First-principles data

At the GGA-PBEsol level, lithium iodide (LiI) (#225) (remark: without LO-TO splitting) shows a top zone-centre optical mode of 161 cm^-1. When LiI (Fm-3m) is measured, the highest zone-centre phonon is 144 cm⁻¹ (film, far-infrared transmission).
According to GGA-PBE, hcp gold (#194) (+1% biaxial strain in the (11-20) plane, other dimensions held) (remark: doubtful) has a density of states within about 0.2 eV of the Fermi energy of 0.313 states/eV per atom.
At the rSCAN level, BiYNa (#139) shows a density of states within about 0.2 eV of the Fermi energy of 0.423 states/eV per atom.
At the PET-OMAD-S (machine-learned potential) level, MgPbSSe (#25) shows a formation energy from the elements of -0.82 eV atom⁻¹.
According to PBE+D3(BJ), 3R-MoSSe (R3m) (+2% uniaxial strain along [11-20]) (remark: doubtful) has a conduction-band effective mass of 0.63 m0.
At the r²SCAN level, a freestanding sheet of ZrHfSe$_{4}$ (+1.6% biaxial strain in its plane) shows an electron affinity (EA) of 5.03 eV.
According to GGA-PBEsol, a sheet of GaSbSe3 (remark: doubtful) has an electron affinity (EA) of 4.57 eV.
According to GGA-PBE, ScRbF$_{4}$ (#127) has a lowest Γ-point phonon frequency excluding acoustic modes (imaginary reported as negative) of -58.12 cm^-1, an ε$_{∞}$ (isotropic average) of 2.189, a directionally averaged long-wavelength refractive index of 1.480 and an optical anisotropy Δn (n$_{e}$ − n$_{o}$) of 0.013.